Calculated properties

r²SCAN run on monoclinic Cu5O4(PO4)2 in P21/c, monoclinic finished: mean atomic volume = 10.7 Å3/atom; vs observed: volume = 11.51 Å³/atom (diffraction)
HSE run on SrSnWO6 in P-31c finished: calculated band gap = 4.09 eV
r²SCAN run on trigonal SrTiTeO6 in P-31c, trigonal finished: elastic constant C11 = 231 GPa, elastic constant C12 = 114 GPa, elastic constant C13 = 54.8 GPa, elastic constant C33 = 111 GPa, elastic constant C44 = 41.5 GPa, elastic constant C15 = 18.3 GPa
r²SCAN+rVV10 run on KNaCl2 in R-3m finished: magnitude of the Na quadrupole coupling constant = 0.643 MHz, highest NQR transition frequency for Na = 0.322 MHz, EFG tensor eigenvalue Vzz for Cl = -0.171 ×10²¹ V/m², EFG asymmetry parameter η at the Cl site = 0.00, magnitude of the Cl quadrupole coupling constant = 0.338 MHz, highest NQR transition frequency for Cl = 0.169 MHz
r²SCAN run on orthorhombic Ba5Pd2AlO11 in Pnma, orthorhombic finished: EFG tensor eigenvalue Vzz for Al = -2.00 ×10²¹ V/m², EFG asymmetry parameter η at the Al site = 0.62, magnitude of the Al quadrupole coupling constant = 7.09 MHz, highest NQR transition frequency for Al = 2.00 MHz
r²SCAN+rVV10 run on rhombohedral K3Sc3UTe8 in R-3m, rhombohedral finished: Sc–Te nearest-neighbor distance = 2.94 angstrom, U–Te nearest-neighbor distance = 3.07 angstrom, K–Te nearest-neighbor distance = 3.47 angstrom
r²SCAN run on cubic Ba4SrNb3O12 in Im-3m, cubic finished: occupation n_5p per Ba atom = 5.9, occupied Ba 5p band center relative to the Fermi level = -14.09 eV, occupation n_4d per Nb atom = 2.7, occupied Nb 4d band center relative to the Fermi level = -6.23 eV, occupation n_2p per O atom = 5.0, occupied O 2p band center relative to the Fermi level = -5.05 eV
HSE run on monoclinic CsV(C2O4)2·6H2O in C2/m, monoclinic finished: calculated minimum direct energy gap = 3.80 eV
r²SCAN run on rhombohedral Ba3SmRhO6 in R-3c, rhombohedral finished: effective mass of electrons in the (001) plane = 3.6 m0, electron effective mass along c = 1.4 m0
r²SCAN run on tetragonal MgHf2Au2 in P4/mbm, tetragonal finished: average Mg Bader charge = 1.47 e, average Hf Bader charge = 1.60 e, average Au Bader charge = -2.34 e
r²SCAN run on orthorhombic V6WCr5 in Cmmm, orthorhombic finished: bulk resistivity times mean free path along the axis where the product is largest = 8.46 ×10⁻¹⁶ Ω m², spin polarisation of the current = -20 %
r²SCAN run on tetragonal Mg2ZrZn3 in P4/mmm, tetragonal finished: density of states at the Fermi level = 0.35 per eV per atom
r²SCAN run on tetragonal UOSe (uranium oxyselenide) in P4/nmm, tetragonal finished: mean atomic volume = 18.0 Å3/atom; vs observed: volume = 17.70 Å³/atom (diffraction)
r²SCAN+rVV10 run on K3Sc2UTe6 in C2/m finished: energy above the ground-state hull = 10 meV per atom, atomization energy per atom = 4.08 eV atom⁻¹, theoretical density = 4.97 g/cm3, spin-orbit-corrected formation energy per atom = -1.380 eV atom⁻¹
r²SCAN+U run on monoclinic K3Ca2PuO6 in C2/m, monoclinic finished: ΔEf = -2.70 eV atom⁻¹
r²SCAN run on Li3AuHg2In3 in P-62m finished: occupation n_5p per In atom = 2.6, occupied In 5p band center relative to the Fermi level = -2.88 eV
r²SCAN+rVV10 run on monoclinic Rb4Zr6CCl18 in C2/m, monoclinic finished: occupied Cl 3p band center relative to the valence band maximum = -3.96 eV
r²SCAN run on tetragonal Ca2Cu4AgGa3 in P-4m2, tetragonal finished: C_abs/V of a small sphere in water (400–700 nm) = 31 μm²/μm³, C_abs/V of a small sphere in water (700–1350 nm) = 2.9 μm²/μm³
r²SCAN+rVV10 run on orthorhombic SnTe (tin monotelluride) in Cmcm, orthorhombic finished: elastic constant C44 = 6.9 GPa, elastic constant C55 = 62.6 GPa, elastic constant C66 = 6.6 GPa
r²SCAN run on SrSb2O6 in P63/mcm finished: effective mass of holes in the a–b plane = 3.6 m0, hole effective mass along [001] = 1.3 m0
r²SCAN run on hexagonal Co3InSn2 in P6/mmm, hexagonal finished: imaginary part of the dielectric constant due to interband transitions at 0.5 eV = 39, imaginary part of the dielectric constant due to interband transitions at 0.75 eV = 51, imaginary part of the dielectric constant due to interband transitions at 1 eV = 29, imaginary part of the dielectric constant due to interband transitions at 1.25 eV = 25, imaginary part of the dielectric constant due to interband transitions at 1.5 eV = 23, imaginary part of the dielectric constant due to interband transitions at 2 eV = 17
r²SCAN run on trigonal Sc3RuPt2 in P-3m1, trigonal finished: ΔEf = -1.10 eV atom⁻¹
r²SCAN+rVV10 run on orthorhombic Ag2ZnSeBr2 in Cmc21, orthorhombic finished: EFG tensor eigenvalue Vzz for Ag = -8.56 ×10²¹ V/m², EFG asymmetry parameter η at the Ag site = 0.68, EFG tensor eigenvalue Vzz for Zn = -4.24 ×10²¹ V/m², EFG asymmetry parameter η at the Zn site = 0.60, magnitude of the Zn quadrupole coupling constant = 12.5 MHz, highest NQR transition frequency for Zn = 3.54 MHz
r²SCAN run on Ba5Au5Zn2 in C2/m finished: Au–Zn nearest-neighbor distance = 2.61 angstrom, nearest-neighbour Au–Au distance = 3.31 angstrom, Ba–Au nearest-neighbor distance = 3.37 angstrom, Ba–Zn nearest-neighbor distance = 3.42 angstrom